Computed values

According to rVV10, C15H10O2 (P-1, No. 2) (under an applied pressure of 2 GPa) (remark: doubtful: the cell isn't fully relaxed) has an atomic volume of 8 Å3/atom. In experiments on C15H10O2 (P-1) at ambient pressure, the volume is 9.78 Å³/atom (296 K, diffraction).

At the PET-OMAD-S (machine-learned potential) level, Rb2AgRhCl6 (Fm-3m, No. 225) shows an atomic volume of 25 Å3/atom.

At the PET-OMat-S (machine-learned potential) level, TaMoN (P4/nmm, No. 129) shows an atomic volume of 13 Å3/atom. In the lab, TaMoN (P4/nmm) shows a volume of 12.34 Å³/atom (diffraction).

At the LDA level, C12H4F4Cl2O2 (P-1, No. 2) (under an applied pressure of 2 GPa) shows an atomic volume of 10 Å3/atom.

According to AM05, TaPdHg2 (P4/mmm) has an atomic volume of 18 Å3/atom.

According to HSE06, Pb2SnZnS4 (Pm, No. 6) (under an applied pressure of 8 GPa) has an atomic volume of 23 Å3/atom.

At the HSE06 level, MnZnCd2In3 (C2/m, No. 12) shows an atomic volume of 23 Å3/atom.

At the HSE06 level, Pd5Mg (C2/m, No. 12) shows an atomic volume of 15 Å3/atom.

According to r2SCAN, NaRhAs (P213) has an atomic volume of 22 Å3/atom.

At the r2SCAN level, Sc2BiSb (P-6m2, No. 187) shows an atomic volume of 27 Å3/atom.

According to r2SCAN, RbFeO6I (P312, No. 149) (remark: doubtful: two programs disagree under PBEsol) has an atomic volume of 15 Å3/atom.

At the r2SCAN level, KAuH3 (I4/mmm, No. 139) shows an atomic volume of 14 Å3/atom.

According to r2SCAN, AgSbS2 (Pnma) has an atomic volume of 24 Å3/atom. Experiment gives AgSbS2 (C2/c) a volume of 23.17 Å³/atom (diffraction).

At the PBEsol level, VSiC2 (P3m1, No. 156) shows an atomic volume of 11 Å3/atom.

According to r2SCAN, Al13P2 (R-3m) has an atomic volume of 24 Å3/atom.

At the PBEsol level, NbTaGe (P4/nmm, No. 129) shows an atomic volume of 17 Å3/atom.

At the MACE-MPA-0 (machine-learned potential) level, V2Ru4ZnSi (P4/nmm, No. 129) ((100) biaxial strain, ε = +4.5%) shows an atomic volume of 14 Å3/atom.

At the r2SCAN level, In4NP2As (Pm) (-3% biaxial strain in the (100) plane) shows an atomic volume of 22 Å3/atom.

According to MACE-MPA-0 (machine-learned potential), Ti2Co6B (Fm-3m, No. 225) has an atomic volume of 11 Å3/atom.

At the r2SCAN level, BaSrPt2Zn3 (Cm, No. 8) shows an atomic volume of 23 Å3/atom.

At the PBEsol level, CoNiB (Aem2, No. 39) ((100) biaxial strain, ε = -0.75%) shows an atomic volume of 8 Å3/atom.

At the MACE-MPA-0 (machine-learned potential) level, Ru5Pt2Si2Ge2 (P3m1, No. 156) shows an atomic volume of 15 Å3/atom.

According to HSE06, La2YMn4Sn4 (Immm, No. 71) (under an applied pressure of 4 GPa) (remark: not the ground state) has an atomic volume of 23 Å3/atom.

At the r2SCAN level, CaIrAlSn (Cmc2_1, No. 36) (under an applied pressure of 2 GPa) shows an atomic volume of 20 Å3/atom.

According to PBEsol, Ti3VSiC2 (Cmcm, No. 63) has an atomic volume of 12 Å3/atom.

According to PET-OMat-S (machine-learned potential), Gd3Co2Zn (P4/mmm, No. 123) has an atomic volume of 21 Å3/atom.

At the PBEsol level, CoNi2Ga (P4/mmm, No. 123) ((001) biaxial strain, ε = -3%) shows an atomic volume of 11 Å3/atom.

At the PET-OMat-S (machine-learned potential) level, Ta2Cr2AlC3 (P6_3/mmc, No. 194) shows an atomic volume of 12 Å3/atom.

According to HSE06, B4PAsSb2 (Amm2) (at 1 GPa) has an atomic volume of 15 Å3/atom.

According to HSE06, SrCu2SnSb2 (P-3m1, No. 164) has an atomic volume of 25 Å3/atom.

At the EAM (force field) level, Ta5Au (C2/m) (remark: doubtful: it relaxed to a cell whose proportions differ from the given one's by over 8%) shows an atomic volume of 18 Å3/atom.

According to PBEsol, WNi8 (I4/mmm) (-2.4% uniaxial strain along [100]) has an atomic volume of 11 Å3/atom.